First-principles data

CaMg4Sn3 in P4/mmm, neutral Mg vacancy, 32-atom cell by BEEF-vdW → D(E) averaged from about 0.4 eV below to about 0.4 eV above EF 0.249 states/eV per atom
TaTiNb2Zn12 in I4/mmm, tetragonal by HSEsol → D(E) averaged from about 0.4 eV below to about 0.4 eV above EF 0.349 states/eV per atom
Y8CTe3S3 in R-3m, rhombohedral, neutral hydrogen interstitial, supercell of 30 atoms by r²SCAN+SOC → D(E) averaged from about 0.4 eV below to about 0.4 eV above EF 0.376 states/eV per atom
(10-10) Sc4Au3Sn surface in R-3m, rhombohedral, 6.9 Å thick film by DFT (PBEsol) → D(E) averaged from about 0.2 eV below to about 0.2 eV above EF 0.936 states/eV per atom
Rb3ErP2O8 in P-3m1, trigonal, cesium atom occupying a rubidium lattice site (12-fold site), 16.7% Cs doping by hybrid DFT (HSE06) (remark: doubtful) → calculated largest energy gap near the Fermi level 4.934 eV
Sc4Au2AgGa in R-3m, rhombohedral, neutral silver-site vacancy, supercell of 32 atoms by hybrid DFT (HSE06) → D(E) averaged from about 0.4 eV below to about 0.4 eV above EF 0.521 states/eV per atom
Ba6Pd2Zn, thin (11-20)-oriented layer, film thickness ~8 Å, plane indexed on the ordered lattice by DFT (r2SCAN) → vacuum work function 2.15 eV
Cd3S2O in Cc, monoclinic by hybrid DFT (HSE06) → formation energy from the elements -0.81 eV per atom
Mg2RhNiSb2 in C2/c, monoclinic, bismuth atom occupying an antimony lattice site, 1 out of 8 by hybrid DFT (HSE06) → D(E) averaged from about 0.4 eV below to about 0.4 eV above EF 0.372 states/eV per atom
La2Pd4CuGa3 in P-4m2, tetragonal, neutral palladium-site vacancy (site 3 of 3), relative to the pure elements, supercell of 30 atoms by hybrid DFT (HSE06) (remark: doubtful: it includes the strain energy of another functional's geometry) → energy of formation 1.65 eV
(010) lead hafnium oxide surface in P2_1/m, monoclinic, 8.6 Å thick film by PET-MAD-S 1.6 (machine-learned potential) → surface energy per unit area 0.89 J/m²
Ga5AlN5As in P3, trigonal, neutral nitrogen-site vacancy (site 3 of 3), supercell of 36 atoms by DFT (r2SCAN) → mean outward NN displacement Δr around the defect -0.072 Å, largest displacement of a host atom 0.167 Å
Mg2CuGa8 in Cmmm, orthorhombic, silicon atom occupying a gallium lattice site (site 1 of 3), 1 out of 24 by DFT (r2SCAN) → substitutional energy 0.72 eV
Mn2CoB2 in Cmmm, Ni substituting for Mn, 12.5% Ni by PBEsol+DMFT → maximum PM-phase persistent d-shell moment 1.456 μB, maximum instantaneous local moment of a d shell 2.312 μB
MoAlN2 in P3m1, trigonal, carbon atom occupying a nitrogen lattice site (next to 3 Al and 1 Mo), 5.56% C doping by DFT (r2SCAN) (remark: doubtful: the cells may differ in a second way, such as a distortion that only some of them made, so their differences needn't come from the stated change) → cell parameter a 3.083 Å, length of lattice vector c 5.556 Å, relative change in mean atomic volume 2.798 %
YHBrI in R3m, rhombohedral by PET-OMat-S+D3(BJ) (machine-learned potential) → minimum optical phonon frequency ω_min at the Γ point (imaginary modes negative) 87.70 cm^-1
AlB2-type titanium diboride in P6/mmm, hexagonal, sulfur atom occupying a boron lattice site, 1 out of 16 by DFT (r2SCAN) → cell parameter a 3.065 Å, length of lattice vector c 3.250 Å, mean dopant–neighbour distance over the 3 closest atoms 1.904 Å, relative change in mean atomic volume 3.188 %
Co2HfSi2 in I4/mmm, tetragonal, copper atom occupying a cobalt lattice site, 1 out of 10 by hybrid DFT (HSE06) → substitutional energy 1.10 eV
chalcopyrite CdGeAs2 in I-42d by TPSSh → 50th-percentile optical transition energy 3.499 eV
TiGaF5 in C2/c, Sc substituting for Ti, 1 in 4 by WC → total spin moment per cell 1 μB, maximum local spin moment 0.366 μB
(110) Zr3NbPd2 surface in P4/mmm, tetragonal, 9.5 Å thick film by DFT (PBEsol) → D(E) averaged from about 0.2 eV below to about 0.2 eV above EF 1.355 states/eV per atom
Ca4Ga2N in I4_1/amd, tetragonal by DFT (r2SCAN) → B0 50 GPa
B2 SmRh by DFT (PBEsol) → mean atomic volume 20.0 Å^3/atom [measured: volume = 20.78 Å³/atom (diffraction)]
MoCoGa in F-43m, Re substituting for Mo, 1 in 8 by BLYP (remark: doubtful: it includes the strain energy of another functional's geometry) → substitutional energy 0.80 eV